When Zr3PdAl3Si2 (space group P-62m) is calculated with r²SCAN, the magnitude of e²qQ/h at the Pd site is 28.4 MHz, the highest ν_NQR(Pd) is 8.52 MHz, the electric field gradient (EFG) Vzz at aluminum nuclei is -1.37 ×10²¹ V/m², the EFG asymmetry parameter η at the Al site is 0.28, the magnitude of e²qQ/h at the Al site is 4.87 MHz and the highest ν_NQR(Al) is 1.44 MHz.
We ran r²SCAN on Mg6RhAg5 (space group Immm) and found that its mean Mg Bader volume is 6.0 Å³, its mean Rh Bader volume is 31.7 Å³ and its mean Ag Bader volume is 28.2 Å³.
We ran r²SCAN on BaY2Si3O10 (space group P21/m) and found that its slope of Eg versus pressure is 56.2 meV/GPa, its calculated hydrostatic deformation potential of the gap (dE_g/dlnV) is -5.48 eV, its calculated direct-gap volume deformation potential aV is -5.43 eV and its hydrostatic bulk modulus is 97.6 GPa.
We ran r²SCAN on YCo9Si4 (space group I4/mcm) and found that its net magnetization is 0.69 T and its degree of spin polarisation at the Fermi energy is 58 %. Experimentally, it has a saturation moment per atom of 0.1143 μB (polycrystal, 2 K, magnetisation).
We ran r²SCAN on Hf6GeBi2 (space group P-62m) and found that its electric field gradient (EFG) Vzz at germanium nuclei is -7.54 ×10²¹ V/m², its EFG asymmetry parameter η at the Ge site is 0.00, its magnitude of e²qQ/h at the Ge site is 35.7 MHz, its highest ν_NQR(Ge) is 5.96 MHz, its electric field gradient (EFG) Vzz at bismuth nuclei is 3.93 ×10²¹ V/m² and its EFG asymmetry parameter η at the Bi site is 0.00.
We ran r2SCAN+rVV10 on K2Sc2NpSe6 (space group C2/m) and found that its dNN(Sc–Se) is 2.73 Å, its dNN(Np–Se) is 2.81 Å and its dNN(K–Se) is 3.24 Å.
We ran r²SCAN on Ca2RhF8 (space group C2/m) and found that its dNN(Rh–F) is 1.87 Å and its dNN(Ca–F) is 2.23 Å.
We ran r2SCAN shifted to the HSE06 gap on cubic perovskite PbGeO3 and found that its direct absorption coefficient at 589 nm is 0.00 per μm and its η_max of an ideal 0.5 μm thick solar cell (direct transitions only) is 0.5 %.
When Ca2Ni2GaC (space group Immm) is calculated with r²SCAN, the color coordinate L* is 74, the CIELAB red-green coordinate a* is -1, the b* value is 5 and the CIELAB chroma C* is 5.
When CaMnO2 (space group Pmmn) is calculated with r2SCAN+U, the E_form is -2.61 eV/atom.
We ran r2SCAN+rVV10 on Rb4Dy3NpS8 (space group R-3m) (remark: 4f levels left out) and found that its E_hull is 2 meV per atom, its density is 5.03 g cm⁻³, its net magnetic moment excluding 4f moments is 4 μB per formula unit and its ΔEf with SOC is -2.093 eV/atom.
We ran r²SCAN on Rb2PaWO6 (space group Fm-3m) and found that its Pa spin moment magnitude (with SOC) is 0.16 Bohr magnetons, its W spin moment magnitude (with SOC) is 0.34 Bohr magnetons and its total ms (with SOC) is 0.92 μB per formula unit.